Simulation summary

Within MACE-MPA-0+D3(BJ) (machine-learned potential), In3Al3SbP3As2 (Cm) is found to have a volume per atom of 25.1 Å3/atom.

Within PET-OMAD-S (machine-learned potential), tetragonal NaPd2Sc (P4/mmm) is found to have a volume per atom of 18.4 Å3/atom.

MoSSe (Imm2) was studied in MACE-MPA-0+D3(BJ) (machine-learned potential), where its volume per atom equals 18.9 Å3/atom.

When Co (Fm-3m) is measured, the volume is 11.13 Å³/atom (291 K, diffraction). cubic Co (Fm-3m) was studied in MACE-MPA-0 (machine-learned potential), where its volume per atom equals 10.9 Å3/atom.

Within r2SCAN meta-GGA, orthorhombic Hf3O16Si2Zr3 (F222) is found to have a volume per atom of 10.4 Å3/atom.

In experiments on GeSe (Pnma), the volume is 22.57 Å³/atom (diffraction). rhombohedral GeSe was studied in DFT (PBEsol), where its volume per atom equals 21.7 Å3/atom.

rhombohedral BiGeSbSe4 (R3m) was studied in DFT-LDA, where its volume per atom equals 24.9 Å3/atom.

Within SevenNet-0+D3(BJ) (machine-learned potential), rhombohedral KO3RbSn2 (R-3m) is found to have a volume per atom of 22.3 Å3/atom.

Within SevenNet-0 (machine-learned potential), orthorhombic Si4TaTi (Amm2) is found to have a volume per atom of 14.8 Å3/atom.

Within DFT-LDA, tetragonal Ag2HgSiTe4 (I-42m) is found to have a volume per atom of 29.4 Å3/atom.

Within SevenNet-0 (machine-learned potential), tetragonal InN2Y (P4/nmm) is found to have a volume per atom of 13.9 Å3/atom.

monoclinic Al5CuIrNi2Pt (Cm) was studied in MACE-MPA-0 (machine-learned potential), where its volume per atom equals 14.4 Å3/atom.

Within DFT (PBE), orthorhombic MoNb2W4 (Fmm2) is found to have a volume per atom of 16.6 Å3/atom.

NaCl-type BaO was studied in rigid-ion Morse (force field), where its volume per atom equals 20.8 Å3/atom.

chalcopyrite As2CdGe was studied in r2SCAN meta-GGA, where its volume per atom equals 25.3 Å3/atom.

trigonal Al3LaO9Y2 (P-3m1) was studied in DFT (PBE), where its volume per atom equals 10.5 Å3/atom.

monoclinic Ge3Si2Sn (Cm) was studied in PET-OMat-S (machine-learned potential), where its volume per atom equals 24.3 Å3/atom.

rhombohedral Na2NbO6Ta (R3) was studied in MACE-MPA-0+D3(BJ) (machine-learned potential), where its volume per atom equals 13.0 Å3/atom.

Experiment gives OZn (P63mc) a volume of 11.90 Å³/atom (298 K, diffraction). rock-salt OZn (Fm-3m) was studied in DFT (PBE), where its volume per atom equals 10.3 Å3/atom.

Within MACE-MPA-0 (machine-learned potential), rhombohedral Cd2SeTe (R3m) is found to have a volume per atom of 33.4 Å3/atom.

Within MACE-MPA-0 (machine-learned potential), Si9C (Imm2) is found to have a volume per atom of 18.2 Å3/atom.

orthorhombic AgAu (Pmmn) was studied in EAM (force field), where its volume per atom equals 16.8 Å3/atom.

tetragonal Co3FeNi3Pd (P4mm) was studied in EAM (force field), where its volume per atom equals 11.6 Å3/atom.

In the lab, Ag2Se (P212121) shows a volume of 19.86 Å³/atom (290 K, diffraction). Ag2Se (P212121) was studied in DFT (PBE), where its volume per atom equals 20.5 Å3/atom.